First-principles data

Calculations on VRu7 (Fm-3m) with HISS yield a volume of 13 Å³/atom.
Calculations on Ti3Co4 (I4/mmm) with SevenNet-l3i5 (machine-learned potential) (remark: doubtful: it relaxed to a cell whose proportions differ from the given one's by over 8%) yield a volume of 13 Å³/atom.
Calculations on Pt5Ti2Al7 (Cmmm) with EAM (force field) (remark: doubtful: it relaxed to a cell whose proportions differ from the given one's by over 8%) yield a volume of 16 Å³/atom.
Calculations on VSiC2 (P3m1) (+1% uniaxial strain parallel to [11-20]) with r2SCAN yield a volume of 11 Å³/atom.
With PET-MAD-S 1.6+D3(BJ) (machine-learned potential), we obtain for GeS2 (P4_2/nmc) (+1% uniaxial strain parallel to [001]) a volume of 23 Å³/atom. In the lab, unstrained GeS2 (I-42d) shows a volume of 22.88 Å³/atom (diffraction).
With PET-OMat-S (machine-learned potential), we obtain for TiSn3S6Se2 (C2) (biaxial ε∥ = -1.6%, (100) plane) a volume of 24 Å³/atom.
Calculations on Zr4NO (I41md) with MACE-MPA-0 (machine-learned potential) yield a volume of 16 Å³/atom.
Calculations on CaB2O4 (Cccm) with r2SCAN yield a volume of 10 Å³/atom. Experiment gives CaB2O4 (Pccn) a volume of 10.35 Å³/atom (diffraction).
With PET-OMAD-S (machine-learned potential), we obtain for Ir2Ni2Cu2AlGa5 (I4mm) (at 8 GPa) a volume of 12 Å³/atom.
Calculations on Zr2TaVGe2 (Immm) with HSE06 yield a volume of 18 Å³/atom.
Calculations on tetradymite-type Sb2SeTe2 (biaxial ε∥ = -3%, (11-20) plane) with PET-OMAD-S+D3(BJ) (machine-learned potential) yield a volume of 27 Å³/atom. Experiment gives unstrained Sb2SeTe2 (R-3m) a volume of 30.32 Å³/atom (302 K, diffraction).
With PBEsol, we obtain for BaEu2Cu6Al3 (C2/m) (biaxial ε∥ = +2.4%, (010) plane) a volume of 21 Å³/atom.